First-principles data

According to GGA-PBEsol, Ti2Ir4Ni2B (space group I4/mmm) has an incompressibility of 276 GPa.
According to GGA-PBEsol, Zn4Ag4Bi3Sb (space group I4mm) has an incompressibility of 72 GPa.
At the PET-OMat-S (machine-learned potential) level, Sc4RuRh (space group I422) (at 4 GPa) shows an incompressibility of 104 GPa.
At the PET-OMat-S (machine-learned potential) level, Re3Pt12Co (space group P4/mmm) shows an incompressibility of 246 GPa.
According to GGA-PBEsol, RhAg3Cu4 (space group P2/m) has an incompressibility of 157 GPa.
According to SevenNet-0 (machine-learned potential), Pb2SnS3 (space group Immm) (relaxed from Immm) has an incompressibility of 50 GPa.
At the MACE-MPA-0 (machine-learned potential) level, Hf2Zr2CN3 (space group P3m1) shows an incompressibility of 249 GPa.
At the Hartree-Fock level, potassium bifluoride (space group P63/mmc) shows an incompressibility of 21 GPa. Measurements on KHF2 (I4/mcm) find a bulk modulus of 25.1 GPa (powder).
According to GGA-PBEsol, SrAg2Sn2 (space group P4/nmm) has an incompressibility of 61 GPa.
According to PET-OMat-S (machine-learned potential), Sn4PbAs2 (space group P1) has an incompressibility of 23 GPa.
At the GGA-PBEsol level, Li2Ga2SiS6 (space group Cc) (in the Li2In2SiS6 lattice) shows an incompressibility of 24 GPa.
At the r²SCAN level, AgZn5 (space group F-43m) shows an incompressibility of 97 GPa.
At the DFT-LDA level, CsKPdSi2 (space group P3m1) (in the CsRbPdSi2 lattice) shows an incompressibility of 20 GPa.
According to MACE-MPA-0 (machine-learned potential), Sn5HgSe6 (space group C2/m) has an incompressibility of 46 GPa.
According to SevenNet-l3i5 (machine-learned potential), VMoNi8 (space group Pmmm) has an incompressibility of 220 GPa.
According to BEEF-vdW, LaCoIn6 (space group P4/mmm) has an incompressibility of 52 GPa.
At the r²SCAN level, CsHg2GaTe4 (space group I222) (in the CsHg2InTe4 lattice) shows an incompressibility of 9 GPa.
According to GGA-PBEsol, SrCaZnP2 (space group Cmc21) has an incompressibility of 55 GPa.
According to PET-MAD-S 1.6 (machine-learned potential), Ca4ZnPb2 (space group R-3m) (in the Ca4HgPb2 lattice) has an incompressibility of 28 GPa.
According to r²SCAN, vanadium dioxide (space group Fm-3m) has an incompressibility of 274 GPa. Measurements on VO2 (monoclinic M1, P21/c) find a bulk modulus of 194 GPa (single crystal, 300 K, single-crystal XRD equation of state).
At the MACE-MPA-0 (machine-learned potential) level, Co3Ni5 (space group P4/mmm) shows an incompressibility of 220 GPa.
According to MACE-MPA-0 (machine-learned potential), Fe5Pt4Mn (space group Pmmm) has an incompressibility of 169 GPa.
At the GGA-PBEsol level, FrLiHgTe2 (space group I-4m2) shows an incompressibility of 21 GPa.
According to GGA-PBEsol, CoPdSi2 (space group P4mm) has an incompressibility of 192 GPa.